Simulation summary

Calculations on gold-197 Mössbauer spectra of Ni-Au-Al compound Ni3AuAl2 [P4/mmm] with r²SCAN yield a Mössbauer quadrupole splitting of gold of -0.01 mm/s. With r²SCAN, we obtain for MgHgZnF6 [P-31c] an EFG tensor eigenvalue V_zz for Hg of -0.62 ×10²¹ V/m² and a quadrupole asymmetry parameter for mercury of 0.00. With r²SCAN, we obtain for francium potassium cadmium fluoride (Fr2KCdF6) [Fm-3m] a Curie temperature of 49 K, a spin-wave stiffness of 429 meV Å² and an exchange stiffness of 0.84 pJ/m. With r2SCAN+rVV10, we obtain for rubidium neodymium neptunium sulfide (Rb2Nd2NpS6) [C2/m] (remark: 4f levels left out) an E_form (SOC) of -2.041 eV per atom. With r2SCAN with HSE06 band edges, we obtain for Mo on V's site in ZnV2O6 [Pbcn] (in the growth that favours it most) (remark: further charges may be stable) a formation energy at the VBM for charge state +1 of -2.42 eV and a formation energy at the VBM for charge state 0 of 0.42 eV. Calculations on the TaSn2/In2AsP (001) contact with r2SCAN with HSE06 band edges (remark: this method failed its lab check) yield a barrier height Φ_Bn of 0.05 eV. Calculations on CeP [Cmmm] with r²SCAN yield an average volume per atom of 22.9 Å^3/atom. In the lab, CeP (Fm-3m) shows a volume of 25.63 Å³/atom (diffraction). With r2SCAN + SOC, we obtain for lanthanum cobalt silicide (LaCo2Si) [Cmcm] a lanthanum orbital moment m_orb for S ∥ c of -0.012 μB. Calculations on electrons in the conduction band of barium bismuth oxide (BaBi2O5) [Cmcm] with r2SCAN + SOC (remark: The undoped crystal's own electrons and holes change the coefficient by 10 μV/K or more up to 10²⁰ per cm³ at 300 K, up to 10²⁰ at 600 K and up to 10²¹ at 900 K, and the second set's often at heavier doping and lower temperature too. Those values hang on the overlap, and on giving electrons and holes the same relaxation time. r2SCAN can close a real gap. HSE06 gives these bands no gap) yield a Seebeck coefficient at 900 K and a carrier concentration of 1e+18 cm⁻³ of -8 μV/K. Calculations on TcSCl3 [P-1] with r2SCAN+rVV10 yield a calculated E_gap of 0.79 eV. With r²SCAN, we obtain for gold-197 Mössbauer spectra of Rh-Cu-Au compound RhCu2Au [P4/mmm] a Mössbauer quadrupole splitting of gold of -1.40 mm/s, an EFG tensor eigenvalue V_zz for Au of -13.2 ×10²¹ V/m² and a quadrupole asymmetry parameter for gold of 0.00. Calculations on CrMn2Se3S [Cm] with r²SCAN yield a root-mean-square displacement of Mn along one axis at 0 K of 0.049 Å, a root-mean-square displacement of Cr along one axis at 0 K of 0.044 Å, a root-mean-square displacement of Se along one axis at 0 K of 0.042 Å and a root-mean-square displacement of S along one axis at 0 K of 0.052 Å. With HSE06 + SOC, we obtain for holes in the valence band of naldrettite (Pd2Sb) a Seebeck coefficient at 600 K and a carrier concentration of 1e+18 cm⁻³ of -1 μV/K, a Seebeck coefficient at 600 K and a carrier concentration of 1e+19 cm⁻³ of -1 μV/K, a Seebeck coefficient at 600 K and a carrier concentration of 1e+20 cm⁻³ of -1 μV/K and a Seebeck coefficient at 600 K and a carrier concentration of 1e+21 cm⁻³ of 4 μV/K. Calculations on the V-Pt-Ga compound V6PtGa [Amm2] with r²SCAN yield an EFG tensor eigenvalue V_zz for Pt of 0.43 ×10²¹ V/m² and a quadrupole asymmetry parameter for platinum of 0.70. With r²SCAN, we obtain for calcium dysprosium uranium nitride (Ca3Dy2UN6) [C2/m] (remark: 4f levels left out) an E_form (SOC) of -1.704 eV per atom. Calculations on an aluminum dopant on a hafnium site (Al_{Hf}) in α-BaHfP2O8 (in the growth regime where the defect forms most readily) with r2SCAN with HSE06 band edges (remark: further charges may be stable) yield a defect formation energy E^f for a mid-gap Fermi level of -0.37 eV.